crystal, space group, functional, longitudinal speed of sound [km/s], transverse speed of sound [km/s], Debye temperature [K], expt.
rock-salt LiCl, Fm-3m, LAK, 5.63, 3.30, 422, "longitudinal speed of sound 5.26 km/s (298 K), transverse speed of sound 3.052 km/s (rock salt, 295 K, Hill average of measured single-crystal constants, ultrasonic pulse), Debye temperature 420 K (from measurements near half the Debye temperature)"
MgCu2, Fd-3m, rVV10, 4.93, 2.50, 340, Debye temperature 332 K (C15)
LaAuSb2, P4/nmm, AM05, 3.51, 1.87, 210, -
K, Im-3m, revTPSS, 2.43, 1.22, 90.2, "longitudinal speed of sound 2.23 km/s (298 K), transverse speed of sound 1230 m/s (bcc), Debye temperature 91 K (calorimetric, limit T to 0 K)"